DFT (r2SCAN) gives Sn2Pb2S3Se (Cm, No. 8) a volume of 26.6 Å³/atom.
DFT-LDA gives Ti2VSi3 (Amm2) (at 12 GPa) a volume of 12.5 Å³/atom.
DFT (PBEsol) predicts that Cd3Mn2SeTe4 (I-4m2) (remark: not the ground state) has a volume of 31.2 Å³/atom.
PET-MAD-S 1.6 (machine-learned potential) predicts that ZrSnO4 (P-421m, No. 113) (2:2 superlattice) has a volume of 12.5 Å³/atom.
Measurements on BaTiO3 (R3m) at ambient pressure find a volume of 12.84 Å³/atom (diffraction). vdW-DF-cx predicts that rhombohedral BTO (at 8 gigapascals) has a volume of 12.2 Å³/atom.
hybrid DFT (HSE06) predicts that Nb3Co2Cu (P-3m1, No. 164) (-2% axial strain in the [11-20] direction) has a volume of 14.0 Å³/atom.
DFT (PBEsol) predicts that MgZn2CdS2Se2 (Pm, No. 6) has a volume of 22.9 Å³/atom.
DFT (r2SCAN) predicts that Ge2SiC (P-4m2, No. 115) has a volume of 16.4 Å³/atom.
DFT (r2SCAN) gives LaSc2InN4 (P4/mmm, No. 123) a volume of 13.9 Å³/atom.
vdW-DF-cx gives TiAuZn2 (Fm-3m, No. 225) a volume of 14.9 Å³/atom.
When unstrained Bi2Se2Te (R-3m) is measured, the volume is 29.43 Å³/atom (diffraction). SCAN+rVV10 predicts that tetradymite-type Bi2Se2Te (-1.5% equibiaxial strain in (0001)) has a volume of 30.1 Å³/atom.
SCAN gives WRuSi2 (P-6m2, No. 187) a volume of 14.1 Å³/atom.
hybrid DFT (HSE06) gives Ga3AlAsSb3 (P3m1) a volume of 27.5 Å³/atom.
DFT (PBEsol) gives MgZr3 (I4/mmm, No. 139) (+1.5% equibiaxial strain in (001)) a volume of 22.0 Å³/atom.
DFT (r2SCAN) gives IGZO (Imma, No. 74) a volume of 11.5 Å³/atom.
optB88-vdW predicts that TiIrPtFe (Pmmm, No. 47) has a volume of 14.2 Å³/atom.
BEEF-vdW gives Rb2SBr4I2 (C2/m, No. 12) a volume of 38.2 Å³/atom.
DFT (r2SCAN) predicts that SnPb3C2Ge2 (Pmm2, No. 25) (-1.6% equibiaxial strain in (001)) has a volume of 23.8 Å³/atom.
Experimentally, NaMgPO4 (P212121) at ambient pressure has a volume of 10.93 Å³/atom (diffraction). r2SCAN+D3(BJ)-ATM+SOC gives sodium magnesium phosphate (I-4, No. 82) (at 20 gigapascals) a volume of 10.8 Å³/atom.
DFT (r2SCAN) predicts that In5P2AsNSb (Cm, No. 8) has a volume of 25.4 Å³/atom.
SevenNet-l3i5 (machine-learned potential) predicts that LuPd2Ga2 (I4/mmm, No. 139) has a volume of 18.5 Å³/atom.
rVV10 gives HfSnS4 (P3m1) a volume of 23.4 Å³/atom.
r2SCAN-L predicts that CoSnGe (F-43m) has a volume of 17.3 Å³/atom.
HSEsol predicts that rhombohedral nickel carbide (-1% equibiaxial strain in (10-10)) has a volume of 9.2 Å³/atom.
BEEF-vdW gives Li4CuNCl2 (Immm) a volume of 15.9 Å³/atom.
HSE06+D3(BJ) gives ordered HfS1.25Te0.75 (Pm, No. 6) a volume of 24.2 Å³/atom.
MACE-MPA-0 (machine-learned potential) gives Y2Rh3Cu (R-3m, No. 166) a volume of 17.8 Å³/atom.
DFT (r2SCAN) gives La6AsP3Se2 (C2, No. 5) a volume of 28.4 Å³/atom.
PET-OMAD-S+D3(BJ) (machine-learned potential) predicts that Li2HfBr6 (P-31m, No. 162) has a volume of 24.2 Å³/atom.
hybrid DFT (HSE06) predicts that Y2CuAl (Fm-3m) has a volume of 23.0 Å³/atom.
PBEsol+D3(BJ) predicts that LiInP (P-3m1, No. 164) has a volume of 20.1 Å³/atom.
hybrid DFT (HSE06) gives InSnSb (P63mc, No. 186) (+1.2% axial strain in the [0001] direction) a volume of 29.9 Å³/atom.